## NiAs-type MgTe (P6₃/mmc, No. 194), calcium substitutional on magnesium, 1 out of 24
r2SCAN meta-GGA results
calculated largest energy gap near the Fermi level: 1.490 eV
calculated E_gap (HOMO-LUMO): 1.490 eV
measured: undoped MgTe (F-43m): band gap 3.5 eV (quoted in the Experimental column of Table 1)

## CdPb₂SeTe₂ (C2/m, No. 12), neutral lead vacancy (next to 1 Se and 5 Te), vs. pure elements, 36 atoms/cell
GGA-PBEsol results
remark: doubtful
E_f: 1.69 eV

## intermetallic PtCu₆Zn (P4/mmm, No. 123), neutral zinc vacancy, vs. pure elements, 32 atoms/cell
r2SCAN meta-GGA results
E_f: 1.59 eV

## Sr₂WAgO₆ (strontium tungsten silver oxide) (C2/m, No. 12), neutral oxygen vacancy (next to 1 W), vs. pure elements, 30 atoms/cell
GGA-PBEsol results
E_f: 1.50 eV

## rhombohedral AlLaO₃ (R3̄c, No. 167), erbium substitutional on lanthanum, 1 out of 8
GGA-PBEsol results
cell parameter a: 5.342 Å
lattice parameter c: 13.00 Å
⟨d_NN⟩ (dopant site, 12-fold coordination): 2.635 Å
per-atom volume change ΔV/V_0: -0.807 %

## BaSnRhGe₂ (barium tin rhodium germanide) (Fmm2, No. 42)
BEEF-vdW results
average DOS within approximately ±0.4 eV of the Fermi level: 0.455 states/eV per atom

## delafossite CuLaO₂, tellurium substitutional on copper, dopant: Te, 25%
rVV10 results
calculated largest energy gap near the Fermi level: 2.379 eV
calculated E_gap (HOMO-LUMO): 0.000 eV

## Hg6SSe5 (P1), Br substituting for Se (site 5 of 5), 1 in 10
PET-OMat-S+D3(BJ) (machine-learned potential) results
substitutional energy: -0.62 eV